When trigonal InAl2P2Sb (P3m1, no. 156) is calculated with LAK (remark: doubtful: it includes the strain energy of another functional's geometry), the enthalpy of formation is -0.38 eV atom⁻¹.

We ran r²SCANh on rhombohedral Sb2Se2Te (R3m, no. 160) (-1% uniaxial strain along [0001]) and found that its computed min. direct gap is 0.687 eV.

When FeCo2Pt (P4/mmm) is calculated with DFT-PBEsol, the elastic constant C12 is 181.7 GPa, the elastic constant C13 is 182.2 GPa, the elastic constant C33 is 303.6 GPa, the elastic constant C44 is 166.1 GPa, the largest on-site spin moment is 2.774 Bohr magnetons and the νH is 0.287.

When hexagonal nitrogen (P63/mmc, no. 194) (at 1.5 GPa) is calculated with HSE06+D3, the computed min. direct gap is 8.853 eV. In the lab, N2 (Pa-3) shows an optical gap of 8.5 eV (film, 6 K, VUV absorption).

We ran HLE17 on cubic HfRhAs (F-43m, no. 216) (on the lattice of TiRhAs) and found that its computed VBM–CBM gap is 1.13 eV.

When rhombohedral magnesium metasilicate (R3c, no. 161) is calculated with PET-OMat-S (machine-learned potential), the elastic constant C44 is 125.5 GPa, the νH is 0.239, the longitudinal sound velocity vl (polycrystalline) is 10.11 km s⁻¹, the S-wave velocity of the polycrystalline material is 5.924 km s⁻¹ and the θD from elastic constants is 953.1 K. In the lab, MgSiO3 (Pbca) shows a Poisson's ratio of 0.215 (295 K, Voigt-Reuss-Hill average of measured elastic constants). In the lab, MgSiO3 (Pnma) shows a transverse speed of sound of 6.49 km/s (polycrystal, Brillouin scattering). In the lab, MgSiO3 (enstatite, Pbca) shows a Debye temperature of 734 K (298 K, from elastic constants). In the lab, MgSiO3 (perovskite, Pnma) shows a longitudinal speed of sound of 10.94 km/s (298 K, isotropic average).

We ran DFT-r2SCAN on hexagonal TaCuGe (P63/mmc, no. 194) (on the lattice of ZrCuGe) and found that its lowest Γ-point phonon frequency excluding acoustic modes (imaginary reported as negative) is 78.70 cm⁻¹.

We ran HISS on Ti4Mo3Cu (Pmmm) and found that its near-Fermi-level density of states (DOS, window half-width ≈ 0.2 eV) is 0.803 states/eV per atom.

We ran DFT-r2SCAN on tetragonal CdSn4Se5 (I4/m, no. 87) and found that its atomic volume is 26.6 A^3/atom.

We ran DFT (LDA) on trigonal mercury selenide (P3221, no. 154) (-2.25% uniaxial strain along [1-100], other dimensions held) and found that its strain energy per atom is 3.046 meV per atom and its σ (uniaxial, tension positive) is -1.563 GPa.

We ran MACE-MPA-0 (machine-learned potential) on TiW3CN3 (Amm2) and found that its enthalpy of formation is -0.52 eV atom⁻¹.

When tetragonal ordered ZnSi0.5Ge0.5Sb2 (I-4, no. 82) is calculated with HISS, the computed VBM–CBM gap is 1.01 eV.

We ran GLLB-SC on trigonal ordered ZnS0.5Se0.5 (P3m1, no. 156) (at 2 GPa) and found that its computed min. direct gap is 2.807 eV.

When hexagonal lithium niobite (P63/mmc, no. 194) (-3% uniaxial strain along [11-20], other dimensions held) is calculated with DFT-r2SCAN, the total (electronic + ionic) dielectric constant is 13.9.

When Li3CrMo2O6 (C2/m) is calculated with vdW-DF-cx (remark: not the ground state), the near-Fermi-level density of states (DOS, window half-width ≈ 0.4 eV) is 0.213 states/eV per atom, the spin polarisation near the Fermi level is -16.34 % and the largest on-site spin moment is 1.870 Bohr magnetons.

When rhombohedral LaInS2 (R-3m, no. 166) is calculated with r²SCAN+rVV10 (remark: doubtful: it includes the strain energy of another functional's geometry), the enthalpy of formation is -1.67 eV atom⁻¹.

When Hf3TaC2N2 (Cmmm) (on the lattice of Hf3ZrC2N2) is calculated with DFT-PBEsol, the near-Fermi-level density of states (DOS, window half-width ≈ 0.2 eV) is 0.284 states/eV per atom.

We ran DFT-PBEsol on tetragonal TaPd (P4/nmm, no. 129) and found that its near-Fermi-level density of states (DOS, window half-width ≈ 0.2 eV) is 0.547 states/eV per atom and its Fermi velocity averaged over the Fermi surface is 4.504 10⁵ m/s.

When hexagonal CaAuBi (P63mc, no. 186) (on the lattice of CaAuSb) is calculated with SevenNet-l3i5 (machine-learned potential), the lowest Γ-point phonon frequency excluding acoustic modes (imaginary reported as negative) is 45.33 cm⁻¹.

We ran DFT-r2SCAN on rhombohedral CaGa2B2O7 (R32, no. 155) (at 2 GPa) and found that its atomic volume is 13.5 A^3/atom.

When tetragonal Pd2Au2Zn (I4/mmm, no. 139) is calculated with SCAN, the near-Fermi-level density of states (DOS, window half-width ≈ 0.2 eV) is 0.258 states/eV per atom.

When Cd4SSeTe2 (Amm2) is calculated with DFT-HSE06, the enthalpy of formation is -0.64 eV atom⁻¹.

We ran HSE12s on Pt3Al (R-3m) and found that its atomic volume is 14.5 A^3/atom.

We ran DFT-r2SCAN on cubic La3GaO (Pm-3m, no. 221) and found that its enthalpy of formation is -1.55 eV atom⁻¹.

We ran DFT-PBEsol on rhombohedral NiWF6 (R-3, no. 148) and found that its net magnetization is 0.00 μB per atom.

When monoclinic Ba2Ca2AgAu3Bi4 (Cm, no. 8) is calculated with DFT-HSE06, the near-Fermi-level density of states (DOS, window half-width ≈ 0.4 eV) is 0.068 states/eV per atom.

When MgYGaSn (Pmmm) is calculated with DFT (LDA) (remark: doubtful: it includes the strain energy of another functional's geometry), the enthalpy of formation is -0.54 eV atom⁻¹.

We ran DFT-PBEsol on tetragonal RhCuAl2 (P4/mmm, no. 123) (remark: without LO-TO splitting) and found that its maximum zone-center phonon frequency (no LO-TO splitting) is 335 cm⁻¹.

When triclinic RbTlSiSe3 (P1, no. 1) is calculated with MACE-MPA-0 (machine-learned potential), the incompressibility is 11 GPa.

We ran HISS on rhombohedral Sc2GeSe (R-3m, no. 166) and found that its atomic volume is 20.9 A^3/atom.

When monoclinic HfSnS4 (C2/c, no. 15) is calculated with r²SCAN+rVV10, the Sn-site bond length averaged over the 6 nearest neighbours is 2.570 Å.

When rhombohedral LiBeP (R-3m, no. 166) is calculated with PBEsol+D3(BJ), the enthalpy of formation is -0.54 eV atom⁻¹.